First-principles data

K2RhInH6 (space group Fm-3m), carriers: electrons by HSE06 with spin-orbit coupling where it matters → m_e* 0.30 mₑ
LiMoAlSi (space group I-4m2) by r2SCAN meta-GGA → E_form -0.26 eV per atom
Li2Si (space group R-3m) by r2SCAN meta-GGA → mean atomic volume 16.8 Å³/atom
K2MgH4 (space group I4/mmm) by r2SCAN+rVV10 → theoretical density 1.65 g/cm^3, decomposition energy ΔE_d (compound minus competing phases) -5 meV per atom, cohesive energy per atom 2.23 eV per atom
BaAg2S2 (space group P-3m1) by r2SCAN+rVV10, averaged at 300 K → average hole effective mass 0.81 mₑ
Sr3SnSeS3 (space group R3m) by r2SCAN meta-GGA → m_e* 0.50 mₑ
CsNa2As (space group Fm-3m) by r2SCAN+rVV10 → decomposition energy ΔE_d (compound minus competing phases) 86 meV per atom
Na5CaSnSb (space group P-6m2) by r2SCAN+rVV10 → theoretical density 2.72 g/cm^3, decomposition energy ΔE_d (compound minus competing phases) 28 meV per atom, cohesive energy per atom 2.23 eV per atom
Lu2HBr2 (space group R-3m) by r2SCAN+rVV10 → lowest principal plasma energy 0.28 eV, flat-surface absorptance averaged over the solar spectrum 71 %, plasmonic FOM (−Re ε/Im ε) at 633 nm 0.00, 633 nm reflectivity 27 %, VLT of a 10 nm film 56 %
Li2Au (space group I4/mcm) by r2SCAN meta-GGA → net magnetization 0.00 μB/atom
ordered BiI0.75Br0.25 (space group Cm) by r2SCAN+rVV10 → net magnetization 0.00 μB/atom
NaN3 (space group P4/mbm) by r2SCAN meta-GGA → theoretical density 2.08 g/cm^3, decomposition energy ΔE_d (compound minus competing phases) 56 meV per atom, cohesive energy per atom 3.93 eV per atom; vs expt.: NaN3 (F5_1, trigonal, R-3m): density 1.846 g/cm³
D03 Ni3Sb by r2SCAN meta-GGA → mean atomic volume 12.6 Å³/atom; vs expt.: Ni3Sb (Pmmn): volume 13.02 Å³/atom (diffraction)
CaNiZn2 (space group Cmcm) by r2SCAN meta-GGA → flat-surface absorptance averaged over the solar spectrum 33 %, plasmonic FOM (−Re ε/Im ε) at 633 nm 0.67, 633 nm reflectivity 63 %, luminous transmittance in daylight (10 nm film) 34 %, reflectivity difference ΔR between polarisations at λ = 633 nm 25 points, intermediate principal plasma energy normalized to the largest 0.87
CaZnGa (space group Imm2) by DFT (PBEsol) → E_form -0.45 eV per atom
NaTl2GaSb2 (space group Ibam) by r2SCAN+rVV10, for the best-conducting or the mean polarisation (remark: above a zero of ε1 at 0.53 eV that is too damped to count) → energy of the lowest-lying plasmon mode for the most conducting or the mean polarization 12.01 eV